DFT results

r2SCAN meta-GGA gives Y2AgCd [P4/mmm] an atomic volume of 24.9 Å³ per atom. r2SCAN meta-GGA predicts that Ca15Bi32ZnO64 [C2/m] has an atomic volume of 17.2 Å³ per atom. GGA-PBEsol predicts that Co5Al3 [Cmmm] has an atomic volume of 11.1 Å³ per atom. r2SCAN meta-GGA predicts that Ca19Ag8N7 [Fm-3m] has an atomic volume of 22.3 Å³ per atom. When Ca19Ag8N7 (Fm-3m) is measured, the volume is 23.57 Å³/atom (diffraction). r²SCAN+rVV10 gives Mg2CdZn2Te5 [C2] an atomic volume of 31.4 Å³ per atom. HSE06 hybrid DFT gives Mg2MnWO6 [R3] an atomic volume of 10.9 Å³ per atom. r²SCAN+rVV10 gives PbGeS2 [P21/c] an atomic volume of 23.7 Å³ per atom. r²SCAN+rVV10 predicts that Ag2GaAlTe4 [I-4] has an atomic volume of 30.2 Å³ per atom. r²SCAN+rVV10 predicts that ordered Sb2Se1.5S1.5 [Pmc2_1] has an atomic volume of 25.9 Å³ per atom. r2SCAN meta-GGA predicts that ScMn6Ge6 [P6/mmm] has an atomic volume of 14.2 Å³ per atom. In the lab, it shows a volume of 14.33 Å³/atom (diffraction). r2SCAN meta-GGA predicts that SrZn2P2 [P-3m1] has an atomic volume of 20.5 Å³ per atom. r2SCAN meta-GGA predicts that Al2SiSe [I-42d] has an atomic volume of 23.4 Å³ per atom.